Simulation summary

Task: estimate the HSE06 result for ordered Sc0.5In0.5N (Pmc21).
Answer: a-axis lattice thermal conductivity at 300 K (BTE, HSE06) 59.27 W/(m K), κ_lat along the b axis at 300 K from the phonon Boltzmann equation in HSE06 39.38 W/(m K), component of the lattice thermal conductivity tensor along c at 300 K (DFT-HSE06, BTE) 44.68 W/(m K), phonon MFP at 50% of cumulative κ_L at 300 K from the HSE06 Boltzmann transport equation 186.5 nm, Tr(κ_L)/3 of the isotope-pure crystal at 300 K from the phonon Boltzmann equation with HSE06 47.98 W/(m K) and four-phonon scattering rate normalized to the total rate for heat-carrying phonons at 300 K (BTE at the HSE06 level) 4.0 %

Task: estimate the r2SCAN result for Zr4CN (Imma).
Answer: ρ_calc 6.43 g/cm³, E_compound − E_competing phases 42 meV per atom, cohesive energy of the solid 6.89 eV/atom and total density of states (TDOS) at E_F 0.41 per eV per atom

Q: What does r2SCAN give for the (311) surface of strontium aluminum niobate (Fm-3m) (remark: may be polar)?
A: The γ_surf is 2.4 J/m2.

Task: estimate the r2SCAN result for magnesium pyroarsenate (C2).
Answer: volume 12 Å³/atom
When Mg2As2O7 (C2/m) is measured, the volume is 11.77 Å³/atom (diffraction).